We ran rVV10 on Ta2NbSe6H3 in Cm and found that its ΔHf is -0.69 eV atom⁻¹. When trigonal CuYSe₂ (copper yttrium selenide) in P3m1, trigonal is calculated with optB88-vdW, the atomic volume is 26.9 Å^3/atom. When rhombohedral LaH₂I in R3̄m, rhombohedral (+4.5% shear, axes [112̄0] and [11̄00]) is calculated with rVV10 (remark: without LO-TO splitting), the highest optical phonon frequency at Γ is 1056 cm^-1. When trigonal Mg₂ZnO₃ (magnesium zinc oxide) in P3m1, trigonal is calculated with DFT (LDA), the calculated min. direct gap is 1.982 eV. When tetragonal CaFeO₄ (calcium iron oxide) in I4̄, tetragonal (fixed CaRuO₄ cell) is calculated with DFT-r2SCAN, the net magnetic moment μ is 0.00 μB per atom. We ran DFT-r2SCAN on tetragonal intermetallic LaZn₄ in I4/mmm, tetragonal (fixed LaAu₄ cell) and found that its DOS near EF (about ±0.2 eV) is 0.324 states/eV per atom, its orientationally averaged unscreened plasma frequency is 4.671 eV, its unscreened plasma energy in the basal plane is 4.580 eV, its Drude ħω_p (c-axis component) is 4.849 eV, its direction-averaged ρλ is 18.14 10⁻¹⁶ Ω m² and its ρλ figure of merit for basal-plane transport is 19.11 10⁻¹⁶ Ω m². When monoclinic NbAsP in C2/m, monoclinic is calculated with revTPSS (remark: doubtful: it includes the strain energy of another functional's geometry), the ΔHf is -0.65 eV atom⁻¹. As measured, Mn2FeSn (alloy, P63/mmc) has a saturation moment per atom of 1.045 μB (5 K, neutron powder diffraction). When Mn2FeSn in F-43m is calculated with DFT-PBEsol (remark: doubtful), the net magnetic moment μ is 0.50 μB per atom. When rhombohedral intermetallic Ba₂NiCd in R3m, rhombohedral is calculated with r2SCAN+rVV10, the ΔHf is -0.05 eV atom⁻¹. When tetragonal Sr₂MnSnO₆ (strontium manganese tin oxide) in I4/m, tetragonal is calculated with SOGGA, the highest spin magnetic moment among all atomic sites is 2.673 μB. We ran PET-OMat-S (machine-learned potential) on rhombohedral intermetallic CaPtAl₂ in R3m, rhombohedral and found that its c44 is 27.58 GPa, its Poisson's ratio from the Hill-averaged bulk and shear moduli is 0.269, its vL (polycrystal) is 4.517 km/s, its transverse elastic wave velocity in the polycrystal is 2.539 km/s and its Debye temperature derived from elastic moduli is 301.6 K. When WP (Pnma) is measured, the band gap is 0 eV (B31, a metal, no gap). We ran HISS on MnP-type WP and found that its calculated electronic band gap is 0.00 eV. We ran BLYP on Mg4HfGeO8 in F-43m and found that its ΔHf is -2.79 eV atom⁻¹. When rhombohedral Ga₄NP₂Bi in R3m, rhombohedral is calculated with DFT-r2SCAN, the atomic volume is 20.4 Å^3/atom. When rhombohedral ordered InP₀.₅Sb₀.₅ in R3m, rhombohedral is calculated with DFT-HSE06, the calculated electronic band gap is 0.00 eV. We ran DFT-HSE06 on monoclinic Rb₄AuHCl₂ in P2/m, monoclinic (fixed Cs₄AuHCl₂ cell) (remark: without LO-TO splitting) and found that its highest optical phonon frequency at Γ is 319 cm^-1. When Li2SnO3 in Cmmm (-1.2% uniaxial strain along [100]) is calculated with PET-OMat-S (machine-learned potential), the lowest zone-center optical phonon frequency (negative if imaginary) is 200.8 cm^-1. When orthorhombic intermetallic Ni₅Al₃ in Cmmm, orthorhombic (under biaxial strain of +2% in the (010) plane) is calculated with r2SCAN+rVV10, the DOS near EF (about ±0.2 eV) is 0.452 states/eV per atom, the ΔE vs. the undeformed cell is 6.831 meV per atom and the mean in-plane stress σ∥ (positive = tensile) is 4.654 GPa. We ran DFT-PBEsol on SrTiIrGa in F-43m (remark: without LO-TO splitting) and found that its highest optical phonon frequency at Γ is 217 cm^-1. We ran DFT-HSE06 on orthorhombic SrNiSi₃ (strontium nickel silicide) in Fmm2, orthorhombic and found that its atomic volume is 16.9 Å^3/atom. We ran r2SCAN+D3(BJ)-ATM on MgHgZnS3 in Imm2 and found that its electron band mass is 0.19 m₀. When rhombohedral In₃Ga₂P₃Bi₂ in R3m, rhombohedral is calculated with MACE-MPA-0 (machine-learned potential), the c11 is 48.64 GPa, the c12 is 23.82 GPa, the c13 is 19.52 GPa, the c33 is 48.12 GPa and the c44 is -1.18 GPa. We ran DFT-PBEsol on cubic intermetallic HfNi₃ in Pm3̄m, cubic and found that its average band velocity magnitude at EF is 1.430 10⁵ m/s, its VRH shear modulus G is 86.78 GPa, its isotropic Young's modulus in the Voigt–Reuss–Hill (VRH) scheme is 227.6 GPa, its c11 is 292.6 GPa, its c12 is 155.1 GPa and its c44 is 101.4 GPa. We ran TASK on trigonal BaMg₂AsBi in P3m1, trigonal and found that its electron band mass is 0.39 m₀.